| formula | symmetry | system | measured | functional | remark | result |
|---|---|---|---|---|---|---|
| copper cadmium tin selenide | Amm2, no. 38 | - | - | TM | - | density of states N(E) averaged over approximately EF ± 0.4 eV 0.307 states/eV per atom |
| YNi2Ge2 | I4/mmm, no. 139 | - | - | MGGAC | - | density of states N(E) averaged over approximately EF ± 0.2 eV 0.617 states/eV per atom |
| Sn2GePb | I-42d, no. 122 | - | - | SevenNet-0 (machine-learned potential) | without LO-TO splitting | highest phonon wavenumber at q = 0 (without LO–TO splitting) 182 cm^-1 |
| Mn6CN2 | P-31m, no. 162 | - | - | DFT (r2SCAN) | - | density of states N(E) averaged over approximately EF ± 0.2 eV 0.528 states/eV per atom; spin polarization P close to the Fermi level -17.97 %; largest local magnetic moment (spin contribution) 2.539 μB |
| Ti15In6Bi2As | Fmmm, no. 69 | - | - | DFT (r2SCAN) | - | formation energy -0.27 eV per atom |
| manganese monoboride | Cmcm, no. 63 | - | - | PBEsol+DMFT | - | largest long-lived d-shell local moment in the paramagnetic state 1.083 μB; largest instantaneous d-electron local moment 2.148 μB; quasiparticle mass enhancement 2.661 |
| BaZnHgGa2 | Imm2, no. 44 | - | - | HSE12s | - | density of states N(E) averaged over approximately EF ± 0.2 eV 0.371 states/eV per atom |
| Co2O | Pnnm, no. 58 | - | - | DFT-PBEsol | - | ρ 7.588 g/cm^3; ⟨dNN⟩ 1.877 Å; length of lattice vector a 4.604 Å; b lattice parameter 4.879 Å; cell length c 2.608 Å; mean O-site bond distance (CN = 6) 1.980 Å |
| NbPd2 | Immm, no. 71 | under biaxial strain of +1.2% in the (001) plane | - | hybrid DFT (HSE06) | - | calculated VBM–CBM gap 0.00 eV |
| Pb2Sn2MgS5 | R3m, no. 160 | under an applied pressure of 2 GPa | - | DFT-PBEsol | - | V/N 22.6 Å3/atom |
| Cd3MgS3Se | P4/mmm, no. 123 | - | - | SOGGA | doubtful: it includes the strain energy of another functional's geometry | formation energy -0.69 eV per atom |
| Ir5Ga3 | Cmmm, no. 65 | - | - | BLYP | - | calculated VBM–CBM gap 0.00 eV |
| VClBr3 | Pmn2_1, no. 31 | under an applied pressure of 1.5 GPa | - | rev-vdW-DF2 | - | V/N 28.3 Å3/atom |
| Mn3Sn | Fm-3m, no. 225 | - | Mn3Sn (hexagonal, AB-stacked breathing kagome, P63/mmc): ordered moment = 3 μB (for Mn, neutron diffraction) | DFT-PBEsol | not the ground state | density of states N(E) averaged over approximately EF ± 0.2 eV 1.228 states/eV per atom; average Fermi velocity 1.557 10⁵ m/s; spin polarization P close to the Fermi level 24.65 %; largest local magnetic moment (spin contribution) 2.570 μB; magnetocrystalline anisotropy K per atom (K > 0 for an easy axis) 0.000 meV/atom; magnetocrystalline anisotropy energy density (positive for an easy axis) 0.000 MJ/m³ |
| Na2LiNiH6 | Fm-3m | - | - | DFT-PBEsol | - | formation energy -0.23 eV per atom |
| AlB5N4P2 | P-6m2, no. 187 | - | - | GFN1-xTB (tight binding) | - | calculated VBM–CBM gap 0.00 eV |
| SrAt2 | P-3m1 | on the lattice of CaAt2 | - | HSE06+BSE | - | refractive index at 589 nm including excitonic effects 2.360 |
| Ti4InPbN2 | P-6m2, no. 187 | under biaxial strain of -2.4% in the (0001) plane | - | MACE-MPA-0 (machine-learned potential) | - | V/N 14.5 Å3/atom |
| Mg2SnSiN4 | I-4, no. 82 | - | - | hybrid DFT (HSE06) | - | ρ 4.312 g/cm^3; ⟨dNN⟩ 1.878 Å |
| Li2CdSiSe3Te | Cm | at 0.5 GPa | - | SevenNet-l3i5 (machine-learned potential) | - | modulus of rigidity (Hill average) 11.91 GPa; Young's modulus (Voigt–Reuss–Hill average) 31.93 GPa; isotropic Poisson ratio (VRH) 0.341; isotropic aggregate VP 3.436 km/s; isotropic aggregate VS 1.688 km/s; θD from the mean sound velocity 191.1 K |
| CdHg3Mg4S2Se6 | Cm, no. 8 | under uniaxial strain of -1% in the [010] direction | - | hybrid DFT (HSE06) | - | calculated lowest direct band-gap energy E_dir 1.195 eV; E(ε) − E(0) 0.417 meV/atom; uniaxial tensile stress (negative in compression) -0.483 GPa |
| Cu2Pt | P-3m1 | - | - | DFT-PBEsol | - | V/N 12.8 Å3/atom |
| C6H8N2O2 | P2_1/c, no. 14 | under an applied pressure of 4 GPa | - | r2SCAN+rVV10 | - | calculated lowest direct band-gap energy E_dir 2.319 eV |
| Cd2Zn2TeS3 | Cm, no. 8 | - | - | GLLB-SC | - | conduction-band effective mass 0.15 m_0 |
| MgZn2Bi2 | P-3m1, no. 164 | - | - | DFT-PBEsol | - | bulk modulus 45 GPa |
| CsRbPdSe2 | C2/m, no. 12 | C2/m-ordered, unlike-pair fraction 43% | - | DFT (r2SCAN) | - | energy per atom referenced to the C2/m-ordered phase with 71% unlike pairs -3.402 meV/atom |
| fluorite-type magnesium dihydride | - | - | MgH2 (P42/mnm): volume = 10.27 Å³/atom (diffraction) | DFT (r2SCAN) | - | V/N 8.7 Å3/atom |
| hexagonal trinickel nitride | - | - | - | hybrid DFT (HSE06) | - | bulk modulus 208 GPa |
| corundum-type Mg4Ta2O9 | - | under biaxial strain of +1.5% in the (0001) plane | - | hybrid DFT (HSE06) | - | calculated lowest direct band-gap energy E_dir 5.798 eV; E(ε) − E(0) 5.333 meV/atom; mean in-plane stress (negative in compression) 5.352 GPa |
| Bi2Te3 | Fdd2 | - | Bi2Te3 (R-3m): formation enthalpy = -18.75 kcal/mol (298 K, thermochemical measurement) | PET-OMat-S (machine-learned potential) | doubtful: it relaxed to a cell whose proportions differ from the given one's by over 8% | formation energy -0.14 eV per atom |
| CsSrBi | P4/nmm, no. 129 | - | - | hybrid DFT (HSE06) | - | conduction-band effective mass 0.18 m_0 |
| La6Cu2ZnAg3 | I4mm, no. 107 | cell parameters taken from Y6Cu2ZnAg3 | - | DFT-PBEsol | - | ⟨dNN⟩ 3.019 Å; mean radius of the first coordination shell around the lanthanum site 3.199 Å |